Computed values

## Rb4Li2BiSb in Amm2
PBEsol results
cell volume per atom: 39.1 Å³/atom

## SnBi3 in Pmm2
MACE-MPA-0 (machine-learned potential) results
remark: doubtful: it relaxed to a cell whose proportions differ from the given one's by over 8%
cell volume per atom: 34.0 Å³/atom

## HfZrInGa in P4mm
OFR2 results
cell volume per atom: 19.5 Å³/atom

## ScInPbBr6 in P312
r2SCAN results
cell volume per atom: 36.4 Å³/atom

## CdLa3O in Pm-3m
r2SCAN+D3(BJ) results
cell volume per atom: 25.8 Å³/atom

## alpha-HgS, -0.8% biaxial strain in the (11-20) plane
r2SCAN+D3(BJ) results
cell volume per atom: 23.8 Å³/atom
experiment: unstrained HgS (P3221): volume = 23.55 Å³/atom (diffraction)

## Mg3ZnTe4 in R-3m
HISS+SOC results
cell volume per atom: 25.5 Å³/atom

## CaLaRh2 in Fm-3m
SevenNet-0 (machine-learned potential) results
cell volume per atom: 21.8 Å³/atom

## Hf2Sb in I4/mmm
rMS-RPBEl results
cell volume per atom: 21.5 Å³/atom

## RhPSe in P213
LDA results
cell volume per atom: 15.8 Å³/atom

## PdAlTe4 in C2/m
HSE06 results
cell volume per atom: 25.8 Å³/atom

## CdAs2 in Pna2_1
LDA results
cell volume per atom: 26.2 Å³/atom